DFT results

Formula; Space group; Method; Calculated energy gap [eV]; experiment
YTaN2O; Ima2, No. 46; MVS; 1.56; YTaN2O (alloy, Pnma): band gap = 2.1 eV (diffuse reflectance)